Simulation summary

According to optB88-vdW, the VTi3CN(100) surface (space group Imm2) (8.1 Å thick) has a calculated bandgap energy of 0.00 eV.
According to optB88-vdW, Se_S in AsSbSTe2 (space group R3m) (1-in-7 replacement) has a calculated energy separation between the highest filled and lowest empty states of 0.000 eV.
According to DFT-PBEsol, the SnSrO2(010) surface (space group P2_1/m) (8.9 Å thick) has an ionisation energy of 3.94 eV.
At the DFT-PBE level, Fe_Pd^0 in PdFe (space group R-3m) (supercell of 32 atoms, under iron-rich conditions) shows a formation energy E_f of 0.24 eV.
According to DFT-PBE, V_Co^0 in CuNiCo (space group P3m1) (vs. pure elements, 27 atoms/cell) has a formation energy E_f of 1.43 eV.
According to PBE+D3(BJ), ZrHfBr8 (space group P2) (remark: doubtful) has a directionally averaged hole effective mass (harmonic mean) of 1.297 m₀.
According to DFT-PBEsol, Sn5Ba (space group P6/mmm) (remark: doubtful) has a DOS within ~0.4 eV of EF of 0.428 states/eV per atom.
As measured, BaFeO3 (R3m) has a volume of 13.08 Å³/atom (293 K, diffraction). At the DFT (LDA) level, BaFeO3 (space group Pm-3m) shows a mean atomic volume of 11.3 Å3/atom.